Calculations on CuHfNS (R-3m, #166) with DFT (r2SCAN) yield a volume of 13.9 Å³/atom.
With rVV10, we obtain for body-centered cubic argon (at 2 gigapascals) a volume of 28.5 Å³/atom.
Calculations on the Ca-Pt-Ga-Sn compound Ca2Pt2GaSn3 (Cm, #8) (at 0.5 gigapascals) with DFT (r2SCAN) yield a lattice constant a of 10.78 Å, a lattice constant b of 4.383 Å, a lattice constant c of 7.352 Å, a density of 8.565 g/cm³, a mean distance to the nearest neighbour of 2.779 Å and a shortest distance from Ca to its first shell of neighbours of 2.960 Å.
Calculations on the Hf-Fe-Zn compound Hf2FeZn (P4/mmm, #123) with PBEsol+SOC yield a net magnetic moment of 0.10 μB/atom.
With hybrid DFT (HSE06), we obtain for W2TiMoS8 (P3m1) (+1.6% biaxial strain in the (0001) plane, other dimensions held) a computed band gap of 0.00 eV.
With DFT (r2SCAN), we obtain for magnesium copper phosphide (Mg3Cu3P4) (P-43m, #215) (cell parameters taken from Mg3Cu3As4) a mean distance to the nearest neighbour of 2.497 Å and a mean distance from the P site to its 6 nearest neighbours of 2.536 Å.
With DFT (r2SCAN), we obtain for the W-Pd compound W3Pd2 (I4/mmm, #139) (+1% isotropic strain within the (110) plane) a computed band gap of 0.00 eV.
With DFT (r2SCAN), we obtain for scheelite-type rubidium perrhenate (+3% isotropic strain within the (100) plane) a static dielectric constant of 5.0.
With DFT (LDA), we obtain for Hf3ZrS5Te3 (P3m1) a density of states within about 0.4 eV of the Fermi level of 0.289 states/eV per atom.
With DFT (r2SCAN), we obtain for Y3Sc3Al2N8 (R3m) (-0.75% uniaxial strain along [1-100]) an energy relative to the unstrained cell of 0.586 meV/atom and a uniaxial stress, positive in tension of -2.145 GPa.
With M06-SX, we obtain for moschelite (mercurous iodide) (at 0.5 gigapascals) a computed smallest direct gap of 2.814 eV.
With r2SCAN+rVV10, we obtain for MoSiO2 (P3m1, #156) a volume of 11.4 Å³/atom.
Calculations on the V-Sn compound VSn (P6/mmm, #191) (-1% isotropic strain within the (10-10) plane) with DFT (r2SCAN) yield a density of states within about 0.2 eV of the Fermi level of 0.737 states/eV per atom, an energy relative to the unstrained cell of 3.124 meV/atom and a mean in-plane stress, positive in tension of -2.494 GPa.
With WC, we obtain for zinc telluride (P6_422, #181) a hole mass (harmonic mean over directions) of 0.257 m_e. Experimentally, ZnTe (F-43m) has a hole mass of 0.6 m_e (300 K).
Calculations on the Y-Hf-Al compound YHf2Al4 (I4/mmm, #139) (-0.8% isotropic strain within the (001) plane) with BEEF-vdW yield a volume of 20.0 Å³/atom.
With DFT (PBEsol), we obtain for Cd2SnSeTe2 (Immm, #71) a density of states within about 0.2 eV of the Fermi level of 0.263 states/eV per atom.
With r2SCAN+SOC, we obtain for LaCr2SiGeC (P4mm, #99) a computed band gap of 0.00 eV.
Calculations on the Co-Ni-Cu compound CoNiCu3 (Fmm2, #42) (chemically ordered, I4mm) with DFT (PBEsol) yield a lattice constant a of 3.508 Å, a lattice constant b of 3.513 Å, a lattice constant c of 17.74 Å, a density of 9.367 g/cm³ and a mean distance to the nearest neighbour of 2.452 Å.
Calculations on the Hf-Fe-Pd compound HfFe2Pd9 (P4/mmm, #123) with DFT (r2SCAN) (remark: doubtful: it includes the strain energy of another functional's geometry) yield a formation energy of -0.39 eV/atom.
With DFT (PBEsol), we obtain for Y4PSe2O (P2/m, #10) a density of states within about 0.2 eV of the Fermi level of 0.374 states/eV per atom.
With OFR2, we obtain for Hf4CrC2N3 (I4mm) (remark: not the ground state; doubtful: the cell isn't fully relaxed) a net magnetic moment of 0.00 μB/atom.
With TM, we obtain for VRuCo2 (P4/mmm) a density of states within about 0.2 eV of the Fermi level of 0.940 states/eV per atom and a mean Fermi velocity of 3.298 10⁵ m/s.
With DFT (LDA), we obtain for ruthenium gallium chloride (RuGaCl6) (R-3, #148) a density of states within about 0.2 eV of the Fermi level of 0.761 states/eV per atom, a spin polarisation near the Fermi level of -9.98 % and a largest spin moment on one atom of 0.154 μB.
With DFT (r2SCAN), we obtain for LiTi2C (R-3m) a density of states within about 0.2 eV of the Fermi level of 0.439 states/eV per atom, a mean Fermi velocity of 3.013 10⁵ m/s, a spin polarisation near the Fermi level of -61.88 % and a largest spin moment on one atom of 0.276 μB.
Calculations on MgZn3SeTe3 (R3m) (on the lattice of MgCd3SeTe3) with DFT (PBEsol) yield a mean distance to the nearest neighbour of 2.704 Å and a mean distance from the Zn site to its 4 nearest neighbours of 2.743 Å.
With SevenNet-0 (machine-learned potential), we obtain for iron cobalt silicide (Fe6CoSi) (P4/mmm, #123) (remark: without LO-TO splitting) a highest zone-center phonon frequency of 343 cm-1.
With DFT (LDA), we obtain for Ca2MnI6 (P-31m) (remark: doubtful) a hole mass (harmonic mean over directions) of 0.906 m_e.
With SCAN+rVV10, we obtain for the Mg-Rh-Cu-Ag compound Mg4RhCu2Ag (R-3m, #166) a density of states within about 0.2 eV of the Fermi level of 0.355 states/eV per atom.
Calculations on niobium ruthenium iridium oxide (Nb2RuIrO8) (Imm2, #44) (+1% isotropic strain within the (001) plane) with MACE-MPA-0 (machine-learned potential) yield an energy relative to the unstrained cell of 1.982 meV/atom and a mean in-plane stress, positive in tension of 2.765 GPa.
Calculations on SrTa4O11 (P6322) (at 12 GPa) with hybrid DFT (HSE06) yield a volume of 12.3 Å³/atom. When SrTa4O11 (P6322) at ambient pressure is measured, the volume is 13.05 Å³/atom (295 K, diffraction).
Calculations on cadmium mercury zinc sulfide (CdHgZn2S4) (I-42m, #121) (-1% [001] uniaxial strain) with DFT (r2SCAN) yield a volume of 22.4 Å³/atom.
Calculations on Co4P4Se3S (R3) (+2% biaxial strain in the (11-20) plane) with PET-OMAD-S (machine-learned potential) yield a volume of 14.1 Å³/atom.